With SevenNet-l3i5 (machine-learned potential), we obtain for CsRbFCl in P4mm, tetragonal an elastic constant C44 of 1.01 GPa, a Poisson's ratio (Hill average) of 0.358, a longitudinal speed of sound in a polycrystal of 2.337 km/s, a transverse speed of sound in a polycrystal of 1.098 km/s and an elastic Debye temperature of 111.8 K.

Calculations on Fe2AsBr in P-6m2 (at 15 GPa) with rev-vdW-DF2 yield a net magnetic moment of 0.54 μB per atom.

Calculations on W$_2$GeSi$_3$ in Cmmm, orthorhombic (-2% uniaxial strain along [100]) with DFT (PBEsol) yield a lowest optical phonon at the zone centre (negative if imaginary) of 119.8 cm⁻¹.

With GFN1-xTB (tight binding), we obtain for CSi$_2$ in Imm2, orthorhombic (remark: without LO-TO splitting) a highest zone-center phonon frequency of 616 cm⁻¹.

Calculations on SbGaSe2Te in R3m with r2SCAN+D3(BJ)-ATM yield a density of states at the Fermi level of 0.081 states/eV per atom.

Calculations on TaNbS$_5$ in Pmn2$_1$, orthorhombic with MS2 yield a calculated band gap of 1.14 eV.

With r2SCAN meta-GGA, we obtain for KNiVO$_4$ in R$\bar{3}$, rhombohedral a largest spin moment on one atom of 1.640 μB.

Calculations on HfZr$_3$Si$_4$ in Pm, monoclinic (+3.6% shear strain between [100] and [010]) with DFT (PBEsol) yield a mean distance to the nearest neighbour of 2.553 Å, a shortest distance from Zr to its first shell of neighbours of 2.690 Å and a longest distance from Zr to its first shell of neighbours of 2.901 Å.

With DFT (PBEsol), we obtain for YBa2Cu3O7 in Pmmm (-1.5% biaxial strain in the (010) plane) a density of states within about 0.4 eV of the Fermi level of 0.327 states/eV per atom, an energy relative to the unstrained cell of 3.870 meV/atom and a mean in-plane stress, positive in tension of -3.079 GPa.

Calculations on Ge$_5$C$_3$ in Cm, monoclinic (+1.5% biaxial strain in the (001) plane) with DFT-LDA yield a calculated band gap of 0.00 eV.

With WC, we obtain for a 2D sheet of GaTe a hole mass (harmonic mean over directions) of 1.896 m_e.

With DFT-LDA, we obtain for CaLa$_2$HfO$_6$ in P2$_1$/c, monoclinic a volume of 13.8 Å³ per atom.

With DFT (PBEsol), we obtain for Cd$_3$SiGe$_2$N$_6$ in C2/m, monoclinic (on the lattice of Zn3SiGe2N6) (remark: doubtful) a hole mass (harmonic mean over directions) of 0.573 m_e.

Calculations on InPNi$_2$O$_6$ in R3, rhombohedral with DFT (PBE) yield a calculated smallest direct gap of 1.167 eV.

With revPBE+D3, we obtain for CdZn$_3$Te$_4$ in Pm, monoclinic a calculated smallest direct gap of 1.212 eV.

Calculations on Al$_3$P$_2$As in P3m1, trigonal (-1% uniaxial strain along [0001]) with DFT (PBEsol) yield a mean transverse strain of 0.221 %.

With SCAN, we obtain for PdS2 in P63/mmc (remark: doubtful: it includes the strain energy of another functional's geometry) a formation energy of 0.03 eV per atom. Experimentally, PdS2 (Pbca) has a formation enthalpy of -81.2 kJ/mol (298 K).

With r2SCAN meta-GGA, we obtain for RuCuAl12 in Amm2 (at 10 GPa) (remark: without LO-TO splitting) a highest zone-center phonon frequency of 490 cm⁻¹.

With MACE-MPA-0 (machine-learned potential), we obtain for LaRh2InSb in I4mm a formation energy of -0.68 eV per atom.

Calculations on wurtzite GaSb in P6$_3$mc, hexagonal with DFT (PBEsol) yield a density of 5.573 g/cm³, a mean distance to the nearest neighbour of 2.643 Å, a lattice constant a of 4.309 Å, a lattice constant c of 7.097 Å and a shortest distance from Ga to another atom of 2.643 Å. Experimentally, GaSb (F-43m) has a density of 5.62 g/cm³ (298 K).

Calculations on InGaSTe in Pmn2$_1$, orthorhombic (+3% uniaxial strain along [100]) with PET-OMAD-S (machine-learned potential) yield an energy relative to the unstrained cell of 3.151 meV/atom and a uniaxial stress, positive in tension of 1.297 GPa.

With DFT (PBE), we obtain for SrSnZr2O6 in Pmm2 a density of 5.434 g/cm³, a mean distance to the nearest neighbour of 2.138 Å, a lattice constant a of 4.116 Å, a lattice constant b of 8.314 Å, a lattice constant c of 4.329 Å and a mean distance from the Sn site to its 4 nearest neighbours of 2.371 Å.

With DFT-LDA, we obtain for SiGe in Pmma (+1% biaxial strain in the (010) plane) a volume of 20.9 Å³ per atom.

Calculations on 1T-SnSe2 in P-3m1 with MACE-MPA-0+D3(BJ) (machine-learned potential) (remark: without LO-TO splitting) yield a highest zone-center phonon frequency of 212 cm⁻¹.

With DFT (PBE), we obtain for VWSi$_4$ in C2/m, monoclinic (+1% biaxial strain in the (001) plane) a volume of 13.5 Å³ per atom.

Calculations on rock-salt LaAs in Fm-3m with DFT (PBEsol) yield a density of 6.240 g/cm³, a mean distance to the nearest neighbour of 3.053 Å, a lattice constant a of 6.105 Å and a mean distance from the As site to its 6 nearest neighbours of 3.053 Å. In experiments on LaAs (Fm-3m), a = 6.151 Å (diffraction).

Calculations on MoReTe$_4$ in P$\bar{6}$m2, hexagonal with DFT (PBE) yield a net magnetic moment of 0.09 μB per atom.

With DFT (PBE), we obtain for InGa$_2$Al$_2$P$_5$ in R3m, rhombohedral (-3% biaxial strain in the (11-20) plane) a mean electron effective mass of 0.38 electron masses.

Calculations on Mg$_4$SnSiO$_8$ in F$\bar{4}$3m, cubic with MACE-MPA-0 (machine-learned potential) yield a lowest optical phonon at the zone centre (negative if imaginary) of 162.9 cm⁻¹.

Calculations on Ta$_2$Nb$_5$VN$_8$ in P3m1, trigonal with DFT (PBEsol) (remark: doubtful: it includes the strain energy of another functional's geometry) yield a formation energy of -0.96 eV per atom.

Calculations on GaB$_2$N$_2$Sb in P3m1, trigonal with PET-OMAD-S (machine-learned potential) yield an elastic constant C11 of -452.7 GPa, an elastic constant C12 of 782.1 GPa, an elastic constant C13 of 73.47 GPa, an elastic constant C33 of 333.0 GPa and an elastic constant C44 of -8.49 GPa.

Calculations on TaSn2S3Se3 in P3m1 (at 0.5 GPa) with DFT (PBEsol) yield a calculated band gap of 0.00 eV.